Computed values

| crystal | symmetry | system | theory | result |
|---|---|---|---|---|
| Hf15IrGe16 | Cm, monoclinic | - | PBEsol | mass density 11.75 g/cc; formation energy ΔEcp relative to the most competing phases 83 meV atom⁻¹; N(EF) 0.35 per eV per atom |
| Mg4TeSe2S | P-4m2, tetragonal | - | a hybrid's calculation of manganese's light (HSE06 ΔSCF on r²SCAN+U's structure, scaled to measurement) | photon energy of Mn(II) emission 2.182 eV |
| La2MnTiO6 | P21/c, monoclinic | start: r²SCAN | G₀W₀@r²SCAN | r2SCAN+G0W0 band gap 2.98 eV; minimum direct quasiparticle gap within a single spin channel (G_0W_0, r²SCAN starting point) 2.98 eV; energy separation between spin-up and spin-down conduction band edges from one-shot GW on r2SCAN 0.00 eV; energy separation between the spin-up and spin-down valence band maxima in single-shot GW starting from r2SCAN 0.00 eV |
| Hg2BeTe3 | Cmc21, orthorhombic | - | HSE06 | HSE06 hole complexity factor 1.0; smallest principal hole effective mass (HSE06) 0.22 m_e; mh* in the heaviest direction (HSE06) 0.89 m_e; minimum vertical separation between the two highest valence bands near the VBM (HSE06) 0.08 eV; assured HSE06 complexity factor for holes 1.0; assured valence-band density of states effective mass at the HSE06 level 0.33 m_e |
| Er2CBi | P63/mmc | - | r2SCAN | mass density 10.55 g/cc; formation energy ΔEcp relative to the most competing phases 9 meV atom⁻¹; N(EF) 0.25 per eV per atom |
| Th3AsN3 | R3m, rhombohedral | - | HSE06 | total magnetic moment per atom 0.00 μB/atom |
| MnAu3In20Se32 | Fmm2, orthorhombic | - | r²SCAN+rVV10 | G 15 GPa; Young's modulus 38 GPa |
| La3Ni6Al2 | Im-3m | - | r2SCAN | E_f -0.38 eV/atom |